First-principles data

Formula & Symmetry & Case & Method & Result & measured \\
\hline
γ-indium(II) selenide & #160 & - & rVV10 & bulk modulus 28 GPa & bulk modulus = 24 GPa (3-layer polytype, single crystal, single-crystal X-ray diffraction under pressure) \\
C10H7F2N3O & P-1 & at 0.5 GPa & r²SCAN+D3(BJ) & mean atomic volume 9.6 Å^3/atom & C10H7F2N3O (P-1) at ambient pressure: volume = 10.66 Å³/atom (294 K, diffraction) \\